Task: estimate the r2SCAN result for ordered In0.5Ga0.5Se in #23 (+1.2% isotropic strain within the (001) plane).
Answer: strain energy 1.379 meV/atom and avg. in-plane stress (+ = tension) 0.754 GPa

Task: estimate the MACE-MPA-0 (machine-learned potential) result for tantalum niobium molybdenum carbide (Ta4NbMo3C4) in #6.
Answer: mean atomic volume 13.3 A^3/atom

Task: estimate the PET-OMat-S (machine-learned potential) result for a sheet of WMoTe4 (+0.8% biaxial strain in its plane).
Answer: strain energy 1.558 meV/atom and average in-plane stress (tensile positive) 0.838 N/m

Q: What does PET-MAD-S 1.6+D3(BJ) (machine-learned potential) give for ordered In0.5Ga0.5S in #6?
A: The mean atomic volume is 23.6 A^3/atom.

Q: What does PBE give for TaNbS5 in Imma (at 0.5 GPa)?
A: The maximum first-shell bond length around tantalum is 2.649 Å and the (V − V_0)/V_0 is -0.668 %.

Q: What does SevenNet-l3i5+D3(BJ) (machine-learned potential) give for yttrium aluminum nitride (YAlN2) in #156?
A: The G_H is 40.56 GPa, the Young's modulus (Voigt–Reuss–Hill average) is 110.8 GPa, the c11 is 203.1 GPa, the c12 is 88.39 GPa, the c13 is 106.7 GPa and the c33 is 244.7 GPa.

Q: What does LDA+SOC give for NiSe (nickel selenide) in #131 ([001] axis strained uniaxially by -1.5%) (remark: doubtful: the average over energy may be far from the value at the Fermi level itself, and can even change the other way)?
A: The DOS near E_F (about ±0.2 eV) is 0.648 states/eV per atom.

Q: What does MACE-MPA-0 (machine-learned potential) give for manganese iron boride (MnFeB2) in #11?
A: The G_H is 178.7 GPa and the Young's modulus (Voigt–Reuss–Hill average) is 424.3 GPa.

Q: What does bond-order (force field) give for zinc-blende CdTe in F-43m (-0.5% uniaxial strain along [111])?
A: The mean atomic volume is 34.0 A^3/atom.
Experimentally, unstrained CdTe (F-43m) has a volume of 34.01 Å³/atom (diffraction).

Task: estimate the PBE+U result for magnesium silver chromium fluoride (MgAgCrF6) in #150.
Answer: cell length a 9.241 Å and c lattice constant 4.682 Å

Q: What does PBE0 give for ordered Hf0.5Zr0.25Ti0.25Se2 in #82 (remark: doubtful: the step to a band edge, which was taken from another method's bands, may not hold here)?
A: The calculated VBM–CBM gap is 1.65 eV.

Q: What does HSE06 give for AgCuBr2 in P-4m2 (on the lattice of AgCuCl2)?
A: The calculated VBM–CBM gap is 2.19 eV.